First-principles data

| Compound | Symmetry | Case | Theory | Remark | Result | measured |
|---|---|---|---|---|---|---|
| RaAs2O6 | P-31m | (10-11) surface, 3.5 Å film | hybrid DFT (HSE06) | - | mean distance to the nearest neighbour 1.835 Å; distance between the film's outermost nuclei 2.281 Å; shortest distance between two atoms 1.677 Å | - |
| Al4Cu4La3 | #121 | Au substituting for Cu, 1 in every 12 substituted | SOGGA | doubtful: it includes the strain energy of another functional's geometry | substitution energy -1.04 eV | - |
| CoMnTe2 | #115 | isolated sheet, 2L | r2SCAN+rVV10 | - | density of states within about 0.2 eV of the Fermi level 0.511 states/eV per atom; spin polarisation near the Fermi level 1.88 %; largest spin moment on one atom 3.821 μB | - |
| NiLiH3 | #221 | F substituting for H, 1 in every 24 substituted | DFT (PBEsol) | - | mean distance from the doped site to its 2 nearest neighbours 1.888 Å; change in volume per atom 3.548 % | - |
| Ga2In3P5 | #119 | - | sX-LDA | - | theoretical band gap 1.23 eV | - |
| V3Se | #223 | - | PET-OMat-S (machine-learned potential) | - | longitudinal speed of sound in a polycrystal 6.096 km/s; transverse speed of sound in a polycrystal 3.365 km/s; elastic Debye temperature 472.7 K | - |
| Ca2BiSbO6 | R3 | Sn substituting for Bi, 1 in 4 | DFT (PBEsol) | - | net spin moment of the cell 1 μB; largest spin moment on one atom 0.167 μB | - |
| CsI2F | #123 | - | DFT (PBEsol) | - | electron effective mass 0.29 electron masses | - |
| BiCu2AgF8 | #82 | neutral Ag on the Cu site (site 2 of 2), supercell of 24 atoms | DFT (LDA) | - | net spin moment of the cell 2.029 μB; largest spin moment on one atom 0.593 μB | - |
| Ga2In4Se5S | #156 | neutral In-site vacancy (site 3 of 4), 36 atoms per supercell, pure elements as reference | r2SCAN+D3(BJ) | doubtful | formation energy 2.97 eV | - |
| Ca3SiO | #74 | - | DFT (r2SCAN) | - | volume 20.9 Å³ per atom | Ca3SiO (Pnma): volume 20.98 Å³/atom (diffraction) |
| Hf2Zr7 | P-62m | (10-10) surface, 14.9 Å film | hybrid DFT (HSE06) | doubtful: it includes the strain energy of another functional's geometry | surface energy 1.88 J/m² | - |